Computed values

Calculations on the LuRu(310) surface (space group Pm-3m) with r2SCAN yield an electron work function of 3.5 eV.

With r2SCAN+U, we obtain for Fe2OsO6 (space group Pbcn) a total magnetic moment per atom of 0.0 μ_B/atom.

With diffusion Monte Carlo on cohesion (with LDA's fixed nodes), we obtain for Sr2Al2SiO7 (space group P2_1) a DMC atomization energy per atom of 6.33 eV/atom.

Calculations on LiGaAl2As2Se2 (space group Pmc2_1) with r2SCAN yield a total magnetic moment per atom of 0.0 μ_B/atom.

With r2SCAN, we obtain for Ba2OsC2 (space group P-3m1) an E_f of -0.1 eV/atom.

Calculations on Na2AgCoF7 (space group C2/c) with r2SCAN+U yield a density of 3.88 g cm⁻³.

With r2SCAN, we obtain for the (211) facet of KTcO(AsO4) (space group Pna2_1) (remark: perhaps lowered by a distortion) an E_surf of 0.8 J/m^2.

Calculations on Cr2OsC (space group R-3m) (no spin) with r2SCAN yield a bulk elastic modulus of 329 GPa.

With r2SCAN+U+rVV10, we obtain for Bi2Fe2O5 (space group Pna2_1) an average volume per atom of 14 Å^3/atom.

With r2SCAN, we obtain for BiIr2O6 (space group P-31m) a density of 9.91 g cm⁻³, an E_compound − E_competing phases of 66 meV per atom and a crystal binding energy relative to isolated atoms of 4.68 eV/atom.

Calculations on ordered Ba1.5Sr0.5YSbO6 (space group R3) with G0W0@r2SCAN, before the exciton yield a calculated QP gap Eg (G₀W₀, no e–h interaction) of 6.45 eV.

Calculations on WBC (space group Pnma) with r2SCAN yield a bulk elastic modulus of 295 GPa.

Calculations on Mg5CBi2 (space group C2/m) with r2SCAN+rVV10 yield an E_f of -0.1 eV/atom.

Calculations on Ho8Os6Ir18B5 (space group Pm-3m) with r2SCAN (remark: 4f moments left out) yield a total magnetic moment per atom of 0.0 μ_B/atom.

With r2SCAN, we obtain for LaSc(BH4)6 (space group Fm-3) a total magnetic moment per atom of 0.0 μ_B/atom.

Calculations on SrSi2 (space group Pnma) with HSE06 yield a calculated minimum direct band gap of 1.25 eV and a calculated E_gap with SO coupling of 1.05 eV. Experiment gives SrSi2 (P4132) a smallest direct gap of 0.04 eV (polycrystal, interband onset in infrared optical conductivity) and a band gap of 0.04 eV (infrared optical conductivity).